{"formula": "Cs₂Sb", "sg": "Pnma", "xc": "MS2", "calculated direct gap Eg^dir [eV]": 0.59}
{"formula": "spinel-type potassium zinc cyanide", "observed": "formation enthalpy -100 kJ/mol (298 K)", "xc": "BEEF-vdW", "formation energy [eV atom⁻¹]": -0.2}
{"formula": "β-GaS", "sg": "P63/mmc", "observed": "refractive index 2.715 (at 633 nm)", "xc": "PBE0", "remark": "of the electrons alone, at long wavelengths", "refractive index": 2.21, "birefringence Δn": 0.506}
{"formula": "rock-salt potassium chloride", "observed": "bulk modulus 18 GPa (298 K)", "xc": "PET-OMat, Reuss's bound at 300 K, on a structure that the potential relaxed and DFT didn't", "B0 [GPa]": 13}
{"formula": "Ni₃₁Si₁₂", "sg": "P321", "xc": "BLYP", "B0 [GPa]": 163}
{"formula": "NaAsSe2", "sg": "Pbca", "observed": "NaAsSe2 (Pc): band gap 1.75 eV (powder, optical absorption edge)", "xc": "r2SCAN+D4", "calculated energy band gap [eV]": 1.3}
{"formula": "CaZn₂", "sg": "Imma", "observed": "formation enthalpy -22.5 kcal/mol (298 K)", "xc": "r2SCAN0", "formation energy [eV atom⁻¹]": -0.3}
{"formula": "pyrite-type PtSb2", "sg": "Pa-3", "observed": "band gap 0.11 eV (single crystal, thermal gap, resistivity)", "xc": "HSE06, corrected for spin-orbit coupling", "calculated energy band gap [eV]": 0.1}
{"formula": "CsGeB₃O₇", "sg": "Pna2₁", "xc": "r2SCAN+D4", "formation energy [eV atom⁻¹]": -2.4}
{"formula": "hcp rhenium", "observed": "volume 14.71 Å³/atom (diffraction)", "xc": "DFT-r2SCAN", "cell volume per atom [Å3/atom]": 15}
{"formula": "Pb4(BO3)2(SO4)", "sg": "P21/c", "xc": "DFT-r2SCAN", "formation energy [eV atom⁻¹]": -1.8}
{"formula": "orthorhombic CaCl2", "sg": "Pnnm", "observed": "a = 6.261, b = 6.429, c = 4.167 Å (298 K, X-ray powder diffraction, on the paper's own axes)", "xc": "PBE0", "lattice parameter along the a axis [angstrom]": 6.368, "lattice parameter b [angstrom]": 6.471, "lattice constant c [angstrom]": 4.186}
{"formula": "CaTa2O6", "sg": "Pnma", "xc": "r2SCAN+rVV10", "formation energy [eV atom⁻¹]": -3.3}
{"formula": "ErPdSb", "sg": "F-43m", "xc": "SCAN", "formation energy [eV atom⁻¹]": -1.3}
{"formula": "lutetium nickel borocarbide", "sg": "I4/mmm", "observed": "Debye temperature 409 K (single crystal, 77 K, from elastic constants, from ultrasonic single-crystal elastic constants)", "xc": "rVV10", "speed of sound for longitudinal waves [km/s]": 5.81, "shear wave velocity [km/s]": 2.94, "θ_Debye [K]": 439}
{"formula": "C", "sg": "Fd-3m", "observed": "band gap 5.48 eV (diamond, CVD)", "xc": "HSE06+D3", "calculated energy band gap [eV]": 5.4}
{"formula": "chalcopyrite cadmium germanium arsenide", "observed": "longitudinal speed of sound 3.78 km/s, Debye temperature 253 K (single crystal)", "xc": "optB88-vdW", "speed of sound for longitudinal waves [km/s]": 4.09, "shear wave velocity [km/s]": 2.22, "θ_Debye [K]": 247}
{"formula": "AuBe5-type ZrNi₅", "sg": "F4̄3m", "xc": "r2SCAN0", "cell volume per atom [Å3/atom]": 13}
{"formula": "alpha-bismuth(III) oxide", "sg": "P2₁/c", "case": "on the r2SCAN structure", "observed": "band gap 2.8 eV (approximate)", "xc": "QSGW with the vertex", "calculated energy band gap [eV]": 4.1}
{"formula": "gamma'-molybdenum monocarbide", "sg": "P6₃/mmc", "xc": "vdW-DF2", "B0 [GPa]": 280}
{"formula": "2H-WSe2", "sg": "P63/mmc", "xc": "revPBE", "remark": "it relaxed far from the starting structure; the highest of several in any direction", "zone-centre longitudinal optic mode frequency [cm-1]": 296}
{"formula": "RbBa₂P₅O₁₅", "sg": "Pc", "case": "on the r2SCAN structure", "xc": "DD-RSH-CAM with spin-orbit coupling", "calculated energy band gap [eV]": 10.0}
{"formula": "tin selenohypodiphosphate", "sg": "P2₁/c", "observed": "band gap 1.73 eV (single crystal)", "xc": "BEEF-vdW", "calculated energy band gap [eV]": 1.4}
{"formula": "Na₂CdGe₂Se₆", "sg": "Cc", "xc": "rVV10", "formation energy [eV atom⁻¹]": -0.6}
{"formula": "beta-K2SO4-type barium orthosilicate", "xc": "r2SCAN+D3", "calculated energy band gap [eV]": 5.4}
{"formula": "cobalt carbonate", "sg": "R3̄c", "observed": "bulk modulus 125 GPa (calcite structure, powder, 300 K, high-pressure energy-dispersive XRD)", "xc": "r2SCANh, Reuss's bound, as under hydrostatic pressure", "B0 [GPa]": 132}
{"formula": "Zr₅Ge₃", "sg": "P6₃/mcm", "observed": "a = 7.99, c = 5.59 Å (D8_8)", "xc": "DFT-PBE", "lattice parameter along the a axis [angstrom]": 8.099, "lattice constant c [angstrom]": 5.625}
{"formula": "B2 thallium(I) bromide", "observed": "volume 31.52 Å³/atom (diffraction)", "xc": "DFT (LDA)", "cell volume per atom [Å3/atom]": 28}
{"formula": "In6S7", "sg": "P21/m", "observed": "a = 9.09, b = 3.887 Å (crystal structure determination, on the paper's own axes)", "xc": "vdW-DF3-opt2", "lattice parameter along the a axis [angstrom]": 9.139, "lattice parameter b [angstrom]": 3.906, "lattice constant c [angstrom]": 17.195, "unit-cell angle β [degrees]": 101.75}
{"formula": "Mn₂Al₃Si₃O₁₁(OH)₃", "sg": "P2₁/m", "xc": "PBE+U", "second-order elastic constant C33 [GPa]": 249, "second-order elastic constant C44 [GPa]": 58.6, "second-order elastic constant C66 [GPa]": 83.6}
{"formula": "Fe2MnSi", "sg": "Fm-3m", "case": "on the r2SCAN structure", "xc": "RPA", "crystal cohesive energy [eV atom⁻¹]": 4.05}
{"formula": "sodium peroxide", "sg": "P6̄2m", "observed": "volume 12.48 Å³/atom (diffraction)", "xc": "DFT-HSE06", "cell volume per atom [Å3/atom]": 12}